PBE+U run on ordered Sr₀.₅Ca₀.₅SnO₃ (space group P4/mmm, tetragonal) (remark: doubtful) finished: hole effective mass mh* harmonically averaged over directions = 1.035 m0
PBE run on Cd₃Pb₂Se₄Te (space group Cm, monoclinic) finished: hole effective mass mh* harmonically averaged over directions = 0.406 m0
PBE run on SnSi₂O₆ (space group C2, monoclinic) finished: hole effective mass mh* harmonically averaged over directions = 2.833 m0
PBE run on gold monobromide (space group I4₁/amd, tetragonal), at 2 GPa finished: hole effective mass mh* harmonically averaged over directions = 0.431 m0
revPBE run on WZ indium(III) phosphide, +1.5% uniaxial strain along [0001] finished: hole effective mass mh* harmonically averaged over directions = 0.094 m0, strain-induced change in total energy = 1.947 meV per atom, uniaxial tensile stress (negative in compression) = 1.521 GPa; vs experimental value: InP (P63mc): hole mass = 0.25 m_e (nanostructure, in the basal plane, magneto-photoluminescence up to 29 T)
r2SCAN run on calcite lutetium borate, +2% biaxial strain in the (0001) plane, other dimensions held finished: hole effective mass mh* harmonically averaged over directions = 1.401 m0, mean in-plane normal stress in the tension-positive convention = 7.896 GPa
PBE+D3(BJ) run on lithium indium oxide (space group P4/nmm, tetragonal) (remark: doubtful) finished: hole effective mass mh* harmonically averaged over directions = 2.634 m0
r2SCAN run on Li₂TiWO₆ (space group P4/m, tetragonal) (remark: doubtful) finished: hole effective mass mh* harmonically averaged over directions = 1.785 m0
PBEsol run on Li₂NbBiO₆ (space group R3, rhombohedral) (remark: doubtful) finished: hole effective mass mh* harmonically averaged over directions = 2.518 m0
PBE run on SrAl2TiO6 (space group P4/mmm), on the lattice of SrAl2HfO6 finished: hole effective mass mh* harmonically averaged over directions = 0.633 m0
PBEsol run on Ge₂SiN₄ (space group Cc, monoclinic), +2.4% shear strain between [100] and [010] (remark: doubtful) finished: hole effective mass mh* harmonically averaged over directions = 1.411 m0
PBEsol run on HfZr₂O₆ (space group I4/mmm, tetragonal), at 12 GPa (remark: doubtful) finished: hole effective mass mh* harmonically averaged over directions = 0.699 m0
SCAN run on HfSiO4 (space group Cmmm) finished: hole effective mass mh* harmonically averaged over directions = 1.672 m0
LDA run on 4H-tin(IV) sulfide finished: hole effective mass mh* harmonically averaged over directions = 1.373 m0
WC run on ZrSi₃O₈ (space group C222, orthorhombic) (remark: doubtful) finished: hole effective mass mh* harmonically averaged over directions = 2.926 m0
optB86b-vdW run on ordered Mo₀.₅W₀.₅Te₂ (space group P-6m2, hexagonal) (remark: doubtful) finished: hole effective mass mh* harmonically averaged over directions = 1.406 m0